[MACE-MPA-0 (machine-learned potential)] GaAlAsSb [P3m1]: bulk modulus B0 = 58 GPa
[PET-OMat-S (machine-learned potential)] rock-salt CrN [Fm-3m] (remark: not the ground state): bulk modulus B0 = 196 GPa [experiment: bulk modulus = 257 GPa (powder, 300 K, synchrotron X-ray diffraction in a large-volume press)]
[rigid-ion Morse (force field)] nickel oxide [Fm-3m, No. 225] (remark: not the ground state): bulk modulus B0 = 195 GPa [experiment: bulk modulus = 199 GPa (halite, static compression)]
[DFT (PBE)] zinc-blende GaBi [F-43m]: bulk modulus B0 = 36 GPa
[SevenNet-0 (machine-learned potential)] SnSi3C4 [R3m]: bulk modulus B0 = 44 GPa
[r2SCAN+D3(BJ)] InGa2Al3N6 [P31m]: bulk modulus B0 = 197 GPa
[r2SCAN meta-GGA] cubic cesium cadmium bromide: bulk modulus B0 = 29 GPa
[PET-OMAD-S (machine-learned potential)] Au3In2Sb [C2/m]: bulk modulus B0 = 80 GPa
[DFT (PBEsol)] CdHgSeTe [P3m1, No. 156]: bulk modulus B0 = 45 GPa
[MACE-MPA-0 (machine-learned potential)] niobium carbide [P-6m2, No. 187], at the lattice parameters of NbN: bulk modulus B0 = 475 GPa [experiment: unstrained NbC (Fm-3m): bulk modulus = 300 GPa (ultrasonic)]
[r2SCAN meta-GGA] InGa2As3 [P6_3mc, No. 186]: bulk modulus B0 = 65 GPa
[PET-OMat-S (machine-learned potential)] Ni3AgCu2In2 [Pmm2, No. 25]: bulk modulus B0 = 123 GPa
[PET-MAD-S 1.6 (machine-learned potential)] Ga4Al3P3As4 [R3m]: bulk modulus B0 = 71 GPa
[DFT (PBE)] face-centered cubic cobalt: bulk modulus B0 = 204 GPa [experiment: bulk modulus = 182 GPa (300 K)]
[DFT (PBE)] rocksalt scandium nitride: bulk modulus B0 = 199 GPa [experiment: bulk modulus = 221 GPa (powder, synchrotron XRD in a diamond anvil cell to 53.9 GPa)]
[CHGNet 0.3.0 (machine-learned potential)] Ti3GeS4O [P-6m2, No. 187]: bulk modulus B0 = 77 GPa
[DFT-LDA] Al [Fm-3m], started as fcc: bulk modulus B0 = 84 GPa [experiment: bulk modulus = 75.2 GPa (isothermal)]
[rev-vdW-DF2] MoSSe [P3m1, No. 156]: bulk modulus B0 = 52 GPa
[PET-OMat-S (machine-learned potential)] HfMo2CN2 [P3m1, No. 156]: bulk modulus B0 = 279 GPa
[Stillinger-Weber (force field)] open-framework silicon (Si24) [Cmcm, No. 63]: bulk modulus B0 = 88 GPa [experiment: bulk modulus = 91 GPa (powder, synchrotron X-ray diffraction in a diamond anvil cell)]
[MACE-MPA-0 (machine-learned potential)] Ru3O8 [Cmmm, No. 65]: bulk modulus B0 = 230 GPa
[PET-MAD-S 1.6 (machine-learned potential)] In2Ga3AlN6 [P3m1, No. 156]: bulk modulus B0 = 173 GPa
[DFT (PBE)] SnSi7 [P-43m, No. 215]: bulk modulus B0 = 78 GPa
[Stillinger-Weber (force field)] Cd4HgTe5 [Imm2]: bulk modulus B0 = 43 GPa